Computed values

Crystal & Symmetry & System & Functional & V/N [Å³/atom] & experimental value \\
\hline
CdSSbSc & R3m & - & r2SCAN & 30 & - \\
PdPt$_{5}$S$_{12}$ & C2/m & under uniaxial strain of +1.6% in the [100] direction & PET-MAD-S 1.6+D3(BJ) (machine-learned potential) & 19 & - \\
SrInB2O6 & R-3 & - & MACE-MPA-0 (machine-learned potential) & 13 & - \\
downeyite (selenious anhydride) & - & under an applied pressure of 1.5 GPa & rev-vdW-DF2 & 14 & SeO2 (P42/mbc) at ambient pressure: volume 14.75 Å³/atom (286 K, diffraction) \\